r2SCAN meta-GGA run on ZnSnO₃ [R32] finished: elastic constant C13 = 114.6 GPa, elastic constant C33 = 268.9 GPa, elastic constant C44 = 57.84 GPa, isotropic Poisson ratio (VRH) = 0.347, longitudinal sound velocity vl (polycrystalline) = 6.203 km s⁻¹, polycrystalline shear wave velocity = 3.001 km s⁻¹
DFT-LDA run on Mo₂CoNiSi₂ [R3̄m] finished: DOS near EF (about ±0.2 eV) = 1.127 states/eV per atom, spin polarization P close to the Fermi level = 14.81 %, largest atomic spin magnetic moment = 0.629 μB
PW91 run on CuAu-ordered In₀.₅Ga₀.₅P finished: computed Eg^dir = 1.079 eV; vs observed: In0.5Ga0.5P (alloy, F-43m): band gap = 1.9 eV (295 K)
GLLB-SC run on GeSi₂N₄ [Cc], -2.25% (001) biaxial strain (remark: doubtful) finished: hole eff. mass (directional harmonic avg.) = 1.437 m_e